RuFe2ZnC (P4/mmm), +2.4% [001] uniaxial strain / r2SCAN meta-GGA / calculated band gap 0.00 eV
ZrCo3 (Pm-3m), at the lattice parameters of ZrIr3 / DFT-LDA / calculated band gap 0.00 eV
C10H2Cl2O2S2 (P2_1/c), pressurized to 2 GPa / N12-SX / calculated band gap 1.24 eV
AgSnGe2Te4 (P2/m), -0.75% uniaxial strain along [010] / DFT (PBEsol) / calculated band gap 0.00 eV
Hf3Ti2S5Se5 (Cm) / BEEF-vdW (remark: doubtful: the gap is so narrow that the bands may be crossed or inverted) / calculated band gap 0.13 eV
C (carbon) (R-3m) / HSE12s / calculated band gap 0.00 eV [experimental value: C (diamond, Fd-3m): band gap = 5.33 eV (298 K)]
SrPbHgO2Cl2 (Cm) / DD-RSH-CAM / calculated band gap 5.05 eV
Nb3Si5C8 (P3m1) / LAK / calculated band gap 0.00 eV
MgHg3Te4 (R3m) / HSE06 hybrid DFT / calculated band gap 0.41 eV
CrVMoN3 (P3m1) / DFT-LDA / calculated band gap 0.00 eV
Ta4Pd (Fmmm) / DFT (PBEsol) / calculated band gap 0.00 eV
corundum-type indium sulfide, -0.5% [11-20] uniaxial strain / AM05 / calculated band gap 0.42 eV [experimental value: unstrained In2S3 (I41/amd): band gap = 2.1 eV]
MgCu2SiS4 (Pmn2_1), -1% (001) biaxial strain / r²SCAN0 / calculated band gap 4.13 eV [experimental value: unstrained MgCu2SiS4 (Pmn21): band gap = 3.2 eV (powder, UV/Vis/NIR diffuse reflectance)]
Ba2AgAuIn (Pmmm) / r2SCAN meta-GGA / calculated band gap 0.00 eV
LiY2RuO6 (C2/m) / r2SCAN meta-GGA / calculated band gap 0.89 eV
Zr2Pt3S5Se5 (P3m1) / sX-LDA / calculated band gap 0.22 eV
Ga2SnTe (I-42d), +3% [100] uniaxial strain / HSE06 hybrid DFT / calculated band gap 0.46 eV
In4Ga2Te3Se3 (P3m1), pressurized to 2 GPa / MN12-SX / calculated band gap 0.77 eV
Cd3Be3Se2Te4 (Cm) / DFT (PBEsol) / calculated band gap 1.30 eV
Mg4ZnS5 (R3m) / r2SCAN meta-GGA / calculated band gap 3.31 eV
Ba2ZnS3 (Pnma), -0.8% biaxial strain in the (001) plane / HISS / calculated band gap 3.31 eV [experimental value: unstrained Ba2ZnS3 (Pnma): band gap = 3.18 eV (powder, optical absorption spectrum)]
Ca2GeO4 (calcium orthogermanate) (I4/mmm), pressurized to 16 GPa / vdW-DF-cx / calculated band gap 3.97 eV
CdSr2IrO5 (Immm) / DFT-LDA / calculated band gap 0.00 eV
ScO2 (scandium dioxide) (C2/m), ε_biax = +2.4% in the (001) plane, all other strains zero / TASK / calculated band gap 4.41 eV
Ca6HfS8 (Fm-3m) / HSE06 hybrid DFT / calculated band gap 3.31 eV
V2AlN (P6_3/mmc), at the lattice parameters of Ti2AlN / HSE06 hybrid DFT / calculated band gap 0.00 eV
VSnPtSe6 (P3m1) / DFT-LDA / calculated band gap 0.00 eV
CrTe2 (Pnnm), +0.5% biaxial strain in the (001) plane / DFT (PBEsol) (remark: not the ground state) / calculated band gap 0.00 eV
LiH3O2 (C2/m), ε_biax = +1.5% in the (001) plane, all other strains zero / DFT-LDA / calculated band gap 4.72 eV
MnAgCuAl (F-43m), +1% (001) biaxial strain / PBEsol+DMFT / calculated band gap 0.00 eV
TaSn2S4Se2 (P3m1) / r²SCAN+D3(BJ) / calculated band gap 0.00 eV
AgAuZnSiS4 (I-4), +2% biaxial strain in the (001) plane, other dimensions held / B1WC / calculated band gap 1.71 eV